1. WS2, sheet: GGA-PBEsol conduction band minimum below the vacuum level 3.8 eV
2. In4AlP5 [R3m, rhombohedral], +2.4% biaxial strain parallel to (10-10), zero out-of-plane strain: GGA-PBE hole effective mass (harmonic mean over directions) 0.118 mₑ, elastic strain energy 12.86 meV/atom, average in-plane stress (tensile positive) 3.264 GPa
3. Cu2ScGaO4 [P-3m1, trigonal]: GGA-PBE electron effective mass m* 0.46 mₑ
4. ZnO [F-43m]: SCAN mean atomic volume 12 Å3/atom; vs experiment: ZnO (P63mc): volume = 11.80 Å³/atom (diffraction)